Computed values

Zn₄SrBa (P6/mmm, #191) by DFT (PBEsol) => resistivity–mean free path product in the basal plane 11.33 10⁻¹⁶ Ω m², c-axis resistivity–mean free path product 19.57 10⁻¹⁶ Ω m², Poisson's ratio (Hill) 0.377, vL (polycrystal) 3.075 km s⁻¹, polycrystalline transverse sound velocity 1.368 km s⁻¹, elastic-constant Debye temperature TD 156.4 K
Y4In3GaSe2 (Pm), +1.6% uniaxial strain along [010] by DFT (r2SCAN) => a-axis lattice constant 7.501 angstrom, b-axis lattice constant 4.409 angstrom, cell parameter along the c axis 8.012 angstrom, ρ 6.106 g cm⁻³, mean nearest-neighbour distance 2.833 angstrom, smallest first-neighbour distance of indium 2.609 angstrom
TaMgN₂ (P4/mmm, #123) by DFT (PBEsol) => bulk resistivity at room temperature 12 μΩ·cm
IrRu₃Sc₂ (R3̄m, #166) by DFT (r2SCAN) => cell volume per atom 16 Å^3/atom
Ga2At3 (I41/amd) by DFT (r2SCAN) (remark: without LO-TO splitting) => highest-frequency Γ mode without LO–TO splitting 106 cm⁻¹
PbO (I4/m, #87), applied [100]–[001] shear of +3.6% by r²SCAN+rVV10 => lowest optical-branch frequency at the BZ center (negative for an imaginary mode) 21.64 cm⁻¹
SnO (Pmn2₁, #31) by DD-r²SCANH => calculated minimum direct energy gap 3.110 eV [measured: SnO (P4/nmm): smallest direct gap 2.5 eV]
WPbCa₂O₆ (C2/m, #12) by HSEsol (remark: doubtful: the cell and its end members may not have kept one structure) => energy of mixing ΔE_mix (reference states: Ca₃WO₆ and Pb₃WO₆, both in space group C2/m) 62.75 meV per atom
Ga₃InAsSb₃ (R3m, #160), -4.5% (0001) biaxial strain by DFT (r2SCAN) => calculated bandgap energy 0.0 eV
Sr₂TeBr₂ (R3̄m, #166), +2.25% strain applied along the [0001] axis by rev-vdW-DF2 (remark: without LO-TO splitting) => highest-frequency Γ mode without LO–TO splitting 159 cm⁻¹
Cr2Mn3Al (P4/mmm), +1.5% biaxial strain in the (001) plane by HSEsol => cell volume per atom 11 Å^3/atom
HfAgPO₅ (C2/c, #15) by DFT (LDA) (remark: doubtful: it includes the strain energy of another functional's geometry) => heat of formation -2.7 eV per atom
Al₆Mg₂CaC₆ (P3̄1m, #162) by DFT (r2SCAN) => calculated bandgap energy 2.0 eV
4H-Ag, +2% (0001) biaxial strain by MN12-SX => calculated bandgap energy 0.0 eV [measured: unstrained Ag (Fm-3m): band gap 0 eV (a metal, no gap)]
Sn4SiGe3 (P3m1) by PET-OMAD-S (machine-learned potential) => lowest optical-branch frequency at the BZ center (negative for an imaginary mode) 31.94 cm⁻¹
AlCu₂Ta (Cmmm, #65) by rev-vdW-DF2 => density of states within about 0.4 eV of the Fermi energy 0.501 states/eV per atom
InZnAgMn (P4mm, #99), -1.5% strain applied along the [110] axis by PET-OMat-S (machine-learned potential) (remark: doubtful: it relaxed to a cell whose proportions differ from the given one's by over 8%) => cell volume per atom 17 Å^3/atom
Al₃CoPt₂ (P4/mmm, #123), +0.75% strain applied along the [110] axis by hybrid DFT (HSE06) (remark: without LO-TO splitting) => highest-frequency Γ mode without LO–TO splitting 385 cm⁻¹
MgNaP (P4/nmm, #129) by DFT (PBEsol) => cell volume per atom 21 Å^3/atom
Sc4InN5 (Immm) by DFT (r2SCAN) => hole effective mass mh* harmonically averaged over directions 0.487 mₑ
Li2ZrGeN2O2 (Pmm2) by DFT (PBEsol) => conduction-band effective mass 0.30 mₑ
Z phase (CrNbN) by optB88-vdW => density of states within about 0.2 eV of the Fermi energy 0.402 states/eV per atom
GeTi2SiSb2 (P-4m2) by WC => calculated bandgap energy 0.0 eV
Ti₄C₂SnP (P6̄m2, #187) by DFT (PBEsol) => bulk resistivity at room temperature 17 μΩ·cm
Cd2Zn3O5 (I-4m2) by DFT (r2SCAN) => cell volume per atom 13 Å^3/atom
ThLi₂K₂O₄ (C2/m, #12), -1.5% (001) biaxial strain by hybrid DFT (HSE06) => calculated bandgap energy 4.7 eV
Zn₂Cd₂Mg₂SO₅ (C2, #5) by DFT (PBEsol) => cell volume per atom 14 Å^3/atom
Zn₃CoMg₂ (R3̄m, #166) by PET-OMat-S (machine-learned potential) => elastic constant C44 47.83 GPa, Poisson's ratio (Hill) 0.261, vL (polycrystal) 5.043 km s⁻¹, polycrystalline transverse sound velocity 2.868 km s⁻¹, elastic-constant Debye temperature TD 381.6 K
Pd₂Ta (Immm, #71), -2.25% strain applied along the [001] axis by PET-OMat-S (machine-learned potential) => cell volume per atom 16 Å^3/atom [measured: unstrained Pd2Ta (Immm): volume 15.36 Å³/atom (diffraction)]
TaK₂RbSe₄ (I4̄2m, #121) by N12 => hole effective mass mh* harmonically averaged over directions 1.420 mₑ, maximum zone-centre phonon frequency ω_max of the modelled cell 270.9 cm⁻¹
YPt (Pm-3m) by DFT (r2SCAN) => cell volume per atom 21 Å^3/atom
rock-salt SrSe, -3.6% (001) biaxial strain, out-of-plane dimension fixed by PET-MAD-S 1.6 (machine-learned potential) => strain energy 33.57 meV per atom, mean in-plane stress (negative in compression) -5.366 GPa